[PET-OMat-S+D3(BJ) (machine-learned potential)] C14H8Se2 (Pbca), at 4 GPa (remark: doubtful: it relaxed to a cell whose proportions differ from the given one's by over 8%): atomic volume = 9.4 Å³ per atom [measured: C14H8Se2 (Pbca) at ambient pressure: volume = 11.95 Å³/atom (293 K, diffraction)]
[LDA] Au4Pd3Hf2 (C2/m) (remark: doubtful: it includes the strain energy of another functional's geometry): ΔH_f = -0.64 eV per atom